Crystal, Symmetry, System, Method, Computed band gap [eV], expt.
Cu2Te3, R-3m, -, LDA (VWN), 0.0, -
BeHgSi2As4, I-4, -, HSE12s, 1.7, -
Cu4Ti3, I4/mmm, -1.6% uniaxial strain along [001], PBEsol+DMFT, 0.0, -
ordered Cd0.5Zn0.5Se0.875Te0.125, P3m1, -, GW (G0W0 from r2SCAN), 0.9, -
Ga3Ir2RuSc3, P-62m, on the lattice of Sc3RuCo2Ga3, DFT-r2SCAN, 0.0, -
GaCdSbS, R3m, -, CAM-B3LYP, 3.4, -
Sn4PbZnN2, P-6m2, -, rev-vdW-DF2, 0.0, -
TaLuN2O, P4mm, at 10 GPa, HSE12s+SOC, 1.9, -
Ga5B3N7As, P3m1, -, HISS, 0.0, -
C14 Co2Ta, -, "+4.5% uniaxial strain along [11-20], other dimensions held", DFT (LDA), 0.0, -
Ba2SrTe3, P-3m1, -, DFT-r2SCAN, 2.0, -
ReWNb2S8, Amm2, -, DFT-HSE06, 0.0, -
disilver dimolybdate, P-1, -, DFT-r2SCAN, 1.7, band gap = 2.63 eV (diffuse reflectance)
M'-type yttrium orthotantalate, -, +2.4% shear strain between [010] and [001], DD-r2SCANH, 6.7, "YTaO4 (P2/c): optical gap = 5.1 eV (at an unstated temperature, from absorption and luminescence, on a powder)"
Bi2NiSc, P4/nmm, -, DFT-HSE06, 0.0, -
In2Mg3O6, R3m, -, r2SCAN+rVV10, 1.9, -
Tl4Fe5Mn, P4/mmm, on the lattice of MnFe5Al4, DFT-HSE06, 0.0, -
zinc-blende manganese(II) telluride, -, -1.5% biaxial strain in the (111) plane, DFT-PBEsol, 0.0, "MnTe (zincblende, F-43m): band gap = 3.2 eV (film)"
Al2MoNb3B2, P3m1, -, MS-B86bl, 0.0, -
ordered VTiS2.5Se1.5, Pm, -, HSE06+D3(BJ), 0.0, -
Ir2Pt2Ni3Al7, P4/mmm, -, DFT-PBEsol, 0.0, -
B19 WIr, Pmma, +1.2% uniaxial strain along [001], OFR2, 0.0, -
GaInAl2N4, C2/m, +1.5% uniaxial strain along [001], DFT-PBEsol, 2.0, -
C7H8O2Te, P-1, +0.75% uniaxial strain along [010], HSEsol, 3.0, -
ZrNiGe, P4/nmm, at 15 GPa, DFT-HSE06, 0.0, -
FeNi5Au2N2, I4/mmm, -, DFT-HSE06, 0.0, -
ordered Zn0.75Hg0.25S0.75Te0.125Se0.125, Imm2, -, DFT-r2SCAN, 1.0, -
InCu2AgCo2, P-6m2, -, PBEsol+DMFT, 0.0, -
Pt5Cr, Pm, +2.4% uniaxial strain along [010], DFT-PBEsol, 0.0, -
SnCo2Pd5, I4/mmm, -, DFT-r2SCAN, 0.0, -
Ta5Fe, Cmmm, no spin, DFT-PBEsol, 0.0, -
ordered Sn0.75Si0.25SSe, P2/m, -, evGW0@r2SCAN, 1.6, -